Computed values

Q: What does HSE06@PBE give for the (010) surface of Ge2N2O (Cmc21) (5.8 Å film)?
A: The calculated E_gap is 2.70 eV.

Task: estimate the HSE06@PBE result for monoclinic potassium molybdate (C2/m).
Answer: calculated E_gap 6.14 eV

Task: estimate the HSE06@PBE result for rhombohedral K2O3Sn2.
Answer: calculated E_gap 1.89 eV

Q: What does WC give for the ilmenite cobalt titanate(0001) surface (4.6 Å thick layer)?
A: The calculated E_gap is 0.00 eV.
When bulk CoTiO3 (R-3) is measured, the band gap is 2.25 eV.

Task: estimate the LDA result for the orthorhombic tungsten diphosphide(010) surface (16.7 Å thick layer).
Answer: calculated E_gap 0.00 eV
In the lab, bulk WP2 (Cmc21) shows a band gap of 0 eV (a metal, no gap).

Q: What does LDA give for the cubic rubidium bromide(110) surface (Pm-3m) (22.4 Å thick layer)?
A: The calculated E_gap is 3.74 eV.
In the lab, bulk RbBr (rock salt, Fm-3m) shows a band gap of 7.2 eV (mostly low-temperature values).

Q: What does GGA-PBEsol give for tetragonal HgSe4SnZn (I-4)?
A: The calculated E_gap is 0.65 eV.

Task: estimate the RPBE result for zinc-blende ZnSe (F-43m).
Answer: calculated E_gap 1.18 eV
When it is measured, the band gap is 2.58 eV (298 K, direct).

Q: What does HSE06@PBE give for the tetragonal germanium(001) surface (P43212) (7.1 Å film with H-terminated surfaces)?
A: The calculated E_gap is 2.04 eV.

Q: What does GGA-PBEsol give for the fcc cadmium(111) surface (22.7 Å thick layer)?
A: The calculated E_gap is 0.00 eV.
Measurements on bulk Cd (P63/mmc) find a band gap of 0 eV (a metal, no gap).

Task: estimate the HSE06@PBE result for the trigonal ordered ZnS0.25Se0.5Te0.25(11-20) surface (P3m1) (4.0 Å thick layer).
Answer: calculated E_gap 3.80 eV

Task: estimate the AM05 result for Mg3Zn3Te2Se4 (Cm).
Answer: calculated E_gap 1.72 eV